Crystal & Symmetry & Case & Theory & Remark & Result & measured \\
\hline
S2 W1 & P-6m2 & biaxially strained by +1.5% in the (0001) plane & HSE06+D3 & - & calculated minimum direct energy gap 2.131 eV; hole eff. mass (directional harmonic avg.) 0.647 m₀; energy difference ΔE with respect to the unstrained lattice 7.608 meV/atom; mean in-plane stress σ_∥ (positive = tensile) 4.452 GPa & S2 W1 (single layer, P63/mmc): hole mass 0.4 m_e (monolayer, film, 110 K, ARPES); unstrained S2 W1 (P63/mmc): smallest direct gap 1.98 eV (300 K, A exciton transition energy, exciton binding not added) \\
Al1 Co1 Ir1 Mn1 & F-43m & - & PBEsol & - & electronic DOS in a window of about ±0.4 eV centered on the Fermi energy 0.601 states/eV per atom; spin polarization ratio near the Fermi energy 79.87 %; largest single-site spin moment (m_max) 2.895 Bohr magnetons & - \\
Rh4 Sc2 Sn1 Zn1 & R-3m & - & PET-OMat-S (machine-learned potential) & without LO-TO splitting & highest-frequency Γ mode without LO–TO splitting 244 cm⁻¹ & - \\
GaBSb2 & P-4m2 & - & M05-2X & - & calculated VBM–CBM gap 2.51 eV & - \\